Simulation summary

formula & symmetry & experimental value & theory & result \\
\hline
Hf5TaN6 & C2/m, No. 12 & - & DFT-r2SCAN & calculated energy gap 0.00 eV \\
beryllium nitride & R-3c, No. 167 & Be3N2 (cubic D5_3, Ia-3): density 2.73 g/cm³ & DFT-r2SCAN & mass density 2.76 g/cm3; cohesion energy 5.18 eV per atom \\
Cd3Al2Si3O12 garnet & - & volume 10.16 Å³/atom (diffraction) & DFT-r2SCAN & atomic volume 10.3 Å3/atom \\
MgAs2O6(10-12) & P-31m, No. 162 & - & r2SCAN+rVV10 & γ_surf 1.13 J m-2 \\